At the PBE level, Mn3Sn [P63/mmc] shows an a of 5.448 angstrom, a cell parameter along the c axis of 4.313 angstrom, a volumetric mass density of 8.494 g cm⁻³ and an average nearest-neighbor distance of 2.529 angstrom. When it is measured, a = 5.67, c = 4.53 Å (diffraction). According to PBEsol, Zr2NbRu3Si3 [Amm2] (-1% uniaxial strain along [010]) has an a of 3.697 angstrom, a lattice constant b of 11.11 angstrom, a cell parameter along the c axis of 6.634 angstrom, a volumetric mass density of 8.079 g cm⁻³, an average nearest-neighbor distance of 2.536 angstrom and a shortest center-to-vertex distance in the Zr coordination polyhedron of 2.722 angstrom.